Compound & Space group & System & measured & Method & Result \\
\hline
ZnTe & F-43m & - & zone-centre TO phonon = 177 cm⁻¹ (300 K) & PBE0 & νTO(Γ) 175 cm⁻¹ \\
Mg₁₀Si₃O₁₄(OH)₄ & Pnn2 & - & volume = 8.94 Å³/atom (diffraction) & optB88-vdW & atomic volume 9.1 Å³/atom \\
carlinite (Tl₂S) & - & geometry from r2SCAN plus rVV10 nonlocal correlation & band gap = 1.12 eV (anti-CdI2-type superstructure, optical absorption) & r2SCAN0 & theoretical minimum direct band gap 2.29 eV \\
scheelite-type SrMoO₄ & I4₁/a & - & formation enthalpy = -370 kcal/mol (298 K) & DFT-PBE & formation enthalpy -2.58 eV/atom \\